Simulation summary

r²SCAN gives trigonal SrLu<sub>2</sub>ThO<sub>6</sub> [P-3m1, #164] a V/N of 14 Å³ per atom. r2SCAN+U gives triclinic Li<sub>2</sub>Fe<sub>4</sub>O<sub>7</sub> [P1, #1] a magnetization M of 0.0 μ_B/atom. r²SCAN gives orthorhombic La<sub>2</sub>(CN<sub>2</sub>)NCl [Cmmm, #65] an incompressibility of 78 GPa. r²SCAN gives Heusler Pd2ZrAl [Fm-3m] a calculated density of 8.30 g/cm^3, a cohesive energy (E<sub>coh</sub>) of 5.20 eV/atom and a DOS at E<sub>F</sub> of 0.64 per eV per atom. r2SCAN0 gives cubic Rb<sub>2</sub>LiAlF<sub>6</sub> [Fm-3m, #225] a magnetization M of 0.0 μ_B/atom. r2SCAN+rVV10 predicts that GdAgGe [P-62m] has a calculated density of 9.00 g/cm^3, an E<sub>hull</sub> (compound itself excluded from the hull) of -59 meV atom⁻¹, a cohesive energy (E<sub>coh</sub>) of 4.53 eV/atom and a DOS at E<sub>F</sub> of 0.11 per eV per atom. In the lab, Li3Cu2O4 (C2/m) shows a volume of 9.74 Å³/atom (diffraction). r²SCAN predicts that monoclinic Li<sub>3</sub>Cu<sub>2</sub>O<sub>4</sub> [C2/m, #12] has a V/N of 10 Å³ per atom. r²SCAN predicts that monoclinic SrLaN<sub>2</sub> [C2/m, #12] has a formation enthalpy of -1.1 eV/atom.